## alpha-cristobalite-like CO2 (space group P41212)
PET-MAD-S 1.6 (machine-learned potential) results
Voigt–Reuss–Hill shear modulus: 146.2 GPa
E_VRH: 326.3 GPa
c11: 373.2 GPa
c12: 27.91 GPa
c13: 66.13 GPa
c33: 227.5 GPa
experimental value: CO2 (solid, Pa-3): Young's modulus 13.12 GPa (80 K)

## tetragonal Mn6InSnC2 (space group P4/mmm)
SevenNet-0 (machine-learned potential) results
Voigt–Reuss–Hill shear modulus: 45.17 GPa
E_VRH: 124.4 GPa
c11: 224.2 GPa
c12: 150.8 GPa
c13: 130.1 GPa
c33: 254.8 GPa

## Rh (space group Fm-3m)
PET-MAD-S 1.6 (machine-learned potential) results
Voigt–Reuss–Hill shear modulus: 147.4 GPa
E_VRH: 366.6 GPa
c11: 388.3 GPa
c12: 163.3 GPa
c44: 176.7 GPa
experimental value: shear modulus 150 GPa (298 K), Young's modulus 379 GPa (fcc, 293 K), C11 412.6 GPa (single crystal, 300 K), C12 193.5 GPa (single crystal, 300 K), C44 184 GPa (single crystal)

## tetragonal FeYAsS (space group P4/nmm)
SevenNet-l3i5 (machine-learned potential) results
remark: doubtful: it relaxed to a cell whose proportions differ from the given one's by over 8%
Voigt–Reuss–Hill shear modulus: 28.94 GPa
E_VRH: 77.24 GPa
c11: 115.8 GPa
c12: 45.77 GPa
c13: 60.09 GPa
c33: 147.5 GPa

## orthorhombic ZrGeO4 (space group Cmmm)
SevenNet-0 (machine-learned potential) results
Voigt–Reuss–Hill shear modulus: 96.63 GPa
E_VRH: 248.9 GPa
ν_H: 0.288
isotropic aggregate V_P: 7.695 km/s
polycrystalline shear wave velocity: 4.198 km/s
elastic Debye temperature θ_D: 617.5 K

## Cd4Sb6ICl (space group C2)
PET-OMat-S (machine-learned potential) results
Voigt–Reuss–Hill shear modulus: 11.33 GPa
E_VRH: 28.76 GPa
ν_H: 0.270
isotropic aggregate V_P: 2.586 km/s
polycrystalline shear wave velocity: 1.452 km/s
elastic Debye temperature θ_D: 147.7 K

## tetragonal SiO2 (space group I4/mcm)
PBE+D3(BJ) results
Voigt–Reuss–Hill shear modulus: 27.41 GPa
E_VRH: 69.01 GPa
experimental value: SiO2 (amorphous, glass): shear modulus 31 GPa; SiO2 (amorphous, vitreous): Young's modulus 73 GPa (298 K)

## TiC (space group Fm-3m), on the lattice of HfC
PET-OMat-S (machine-learned potential) results
Voigt–Reuss–Hill shear modulus: 92.41 GPa
E_VRH: 208.8 GPa
c11: 160.5 GPa
c12: 60.81 GPa
c44: 139.6 GPa
ν_H: 0.130
experimental value: unstrained TiC (cubic, Fm-3m): Young's modulus 460 GPa (ceramic, approximate); unstrained TiC (face centered cubic, Fm-3m): shear modulus 186 GPa; unstrained TiC (phase not stated): Poisson's ratio 0.19 (near-stoichiometric)